First-principles data

According to r²SCAN+rVV10, SnSe (tin selenide) [#11] has a B0 of 31 GPa. In the lab, SnSe (alpha-SnSe, GeS type, orthorhombic Pnma) shows a bulk modulus of 31.1 GPa (synchrotron powder XRD in DAC).